First-principles data

NbZr4C5 (R-3m, #166) (start: r²SCAN) was studied in G₀W₀@r2SCAN, where its hot-electron lifetime at 2 eV (G0W0) equals 9.5 fs, its mean free path for inelastic scattering of 2 eV electrons at the G0W0 level equals 4.8 nm, its hot-hole lifetime at 2 eV (G0W0) equals 13.8 fs, its hole λ_inel (2 eV, G₀W₀) equals 5.6 nm and its mean free path for inelastic scattering of 5 eV electrons at the G0W0 level equals 1.2 nm.
Mo2Mg4O9 (C2/c, #15) was studied in r2SCAN+U, where its E_f equals -2.5 eV atom⁻¹.
Within r2SCAN+rVV10, a (201)-oriented surface of Th3CaP4 (Cmmm, #65) is found to have an electron work function of 3.0 eV.
Within r2SCANh, chalcopyrite cadmium tin phosphide is found to have a V/N of 25 A^3/atom.
A (10-1)-oriented surface of In3Cu2La3 (C2/m, #12) was studied in DFT (r2SCAN), where its electron work function equals 3.2 eV.
AgYTe2 (P-42_1m, #113) was studied in r2SCAN+rVV10, where its modulus of rigidity (G) equals 23 GPa and its E equals 59 GPa.
Within DFT (r2SCAN), La2SI2 (R-3m, #166) is found to have a polarization contrast in reflectance at 633 nm of 27 points.
SnCd2SiAs4 (I-4, #82) was studied in DFT (r2SCAN), where its maximum directional lattice thermal conductivity at 300 K from the Boltzmann transport equation with r2SCAN equals 6.37 W m⁻¹ K⁻¹.
Within DFT (r2SCAN), Ta4Cu2O11 (C2/c, #15) is found to have an E_f of -2.6 eV atom⁻¹.
Within hybrid DFT (HSE06), Al4SiO8 (C2/m, #12) is found to have a largest eigenvalue of the HSE06 κl tensor at 300 K of 42.67 W m⁻¹ K⁻¹.
Within HSEsol, SnGa4S8 (R3m, #160) is found to have an ε∞ of 6.86, a lowest zone-center optical phonon frequency of 46 cm-1 and a maximum phonon frequency ω_max at Γ (with NAC) of 378 cm-1.
Within Boltzmann equation in r2SCAN, ScAlN2 (Pna21) is found to have a proportion of κL due to wave-like phonon tunnelling at 300 K (Boltzmann equation, r2SCAN) of 1.00 %, a r2SCAN Boltzmann-transport lattice thermal conductivity anisotropy (highest/lowest direction) at 300 K of 1.19, a minimum over directions of the lattice thermal conductivity κl at 300 K from r2SCAN Boltzmann transport of 36.26 W m⁻¹ K⁻¹, a mode-averaged phonon linewidth normalized by frequency at 300 K with the r2SCAN meta-GGA of 0.5 % and a lattice thermal conductivity (κxx + κyy + κzz)/3 at 300 K (r2SCAN, BTE) of 38.97 W m⁻¹ K⁻¹.
Within r2SCAN+rVV10, DySb3S6 (P21/m) is found to have a V/N of 23 A^3/atom.
NaAg2Te2 (P-3m1) was studied in optB86b-vdW, where its density equals 6.10 g/cc, its decomposition energy ΔEd (compound minus competing phases) equals 53 meV/atom and its electronic DOS g(EF) equals 0.66 per eV per atom.
NiAs-type MgSe (P63/mmc) (temperature: 300) was studied in hybrid DFT (HSE06), where its HSE06 κph(300 K) along the crystallographic c axis from the Peierls–Boltzmann equation equals 5.85 W m⁻¹ K⁻¹.
Within DFT (r2SCAN), CsCl-type GaRh is found to have a V/N of 14 A^3/atom. In experiments on it, the volume is 13.55 Å³/atom (diffraction).